DFT results

| formula | space group | case | theory | remark | result | measured |
|---|---|---|---|---|---|---|
| Pb2YNbO6 | C2/m | +0.8% biaxial strain in the (001) plane | r2SCAN meta-GGA | - | calculated band gap 2.49 eV | - |
| LiZrIrSi | F-43m, no. 216 | - | SCAN+rVV10 | - | formation energy -0.95 eV per atom | - |
| LaAg2O4 | I41/a, no. 88 | under biaxial strain of -0.75% in the (001) plane | r2SCAN meta-GGA | - | lattice constant a 6.039 Å; lattice constant c 10.47 Å; density 7.282 g/cm³; mean distance to the nearest neighbour 2.121 Å; shortest distance from Ag to its first shell of neighbours 2.055 Å; longest distance from Ag to its first shell of neighbours 2.080 Å | - |
| Sr2Cu2BiSb | P-4m2, no. 115 | - | HSE06 hybrid DFT | - | formation energy -0.62 eV per atom | - |
| FeIr2Co | Pmmn, no. 59 | under biaxial strain of +2% in the (001) plane | r2SCAN meta-GGA | doubtful | energy relative to the unstrained cell 14.32 meV/atom; mean in-plane stress, positive in tension 8.410 GPa | - |
| Pt5S3Se6Te | P3m1 | - | rev-vdW-DF2 | - | lattice constant a 3.761 Å; lattice constant c 24.56 Å; density 9.235 g/cm³; mean distance to the nearest neighbour 2.512 Å | - |
| MnIr2Sn4 | R-3m, no. 166 | - | HSE12s | not the ground state; doubtful: it relaxed to a cell whose proportions differ from the given one's by over 8% | magnetic moment 0.59 μB per atom | - |
| ordered Cd0.125Hg0.375Zn0.5Se | P3m1, no. 156 | - | r2SCAN+rVV10 | - | formation energy -0.56 eV per atom | - |
| Hf2IrAl5 | C2/m, no. 12 | - | HSE06 hybrid DFT | - | bulk modulus 128 GPa | - |
| ZrMo2Si3C6 | P3m1, no. 156 | - | PET-OMat-S (machine-learned potential) | - | formation energy 0.09 eV per atom | - |
| Al2Hf2O7 | C2/m, no. 12 | - | HSE06 hybrid DFT | - | calculated band gap 5.32 eV | - |
| L10 FeNi | P4/mmm, no. 123 | - | WC | - | magnetic moment 1.58 μB per atom | Fe0.5Ni0.5 (alloy, Fm-3m): saturation moment per atom = 1.69 μB (experimental value quoted from Swartzendruber et al.) |
| ZrCo2Sb2 | P-3m1 | - | r2SCAN meta-GGA | - | density 8.248 g/cm³; mean distance to the nearest neighbour 2.586 Å; lattice constant a 4.322 Å; lattice constant c 5.634 Å; mean distance from the Sb site to its 4 nearest neighbours 2.561 Å | - |
| ordered FeCoSi0.25Ge0.75 | Cc, no. 9 | - | HSE12s | doubtful: it includes the strain energy of another functional's geometry | energy relative to the Pm order -6.024 meV/atom | - |
| NiS2 | P-3m1, no. 164 | - | vdW-DF-cx | - | volume 14.8 Å³ per atom | NiS2 (Pa-3): volume = 15.32 Å³/atom (295 K, diffraction) |
| HfMo2Se2Te4 | P3m1, no. 156 | - | PBEsol+DMFT | - | largest lasting moment of a d shell in the paramagnet 0.057 μB; largest instantaneous moment of a d shell 1.813 μB; mass enhancement of the quasiparticles 1.036 | - |
| Au2SnBi | P-6m2, no. 187 | - | DFT (PBEsol) | - | calculated band gap 0.00 eV | - |
| Ba2PtCu | R3m, no. 160 | - | optB88-vdW | - | density of states within about 0.2 eV of the Fermi level 0.871 states/eV per atom; mean Fermi velocity 3.253 10⁵ m/s | - |
| ZrS3 | Cmcm, no. 63 | under 1.5 GPa | rMS-RPBEl | - | electron effective mass 0.74 electron masses | - |
| C6H17BiN2O5 | P-1, no. 2 | - | rVV10 | doubtful | hole mass (harmonic mean over directions) 6.537 m_e | - |
| ordered In0.5Ga0.5S0.5Se0.5 | Pmn21, no. 31 | under biaxial strain of -1% in the (001) plane | r2SCAN meta-GGA | - | volume 24.0 Å³ per atom | - |
| VMo8 | I4/mmm, no. 139 | - | PET-OMAD-S (machine-learned potential) | - | bulk modulus 251 GPa | - |
| ordered Cd0.2Hg0.4Zn0.4Se | R3m, no. 160 | ordering with R3m symmetry, 12% of pairs unlike | GAM | doubtful: it includes the strain energy of another functional's geometry | formation energy -0.28 eV per atom | - |
| BaSrYSbO6 | I-4, no. 82 | - | HSE06 hybrid DFT | - | formation energy -2.80 eV per atom | - |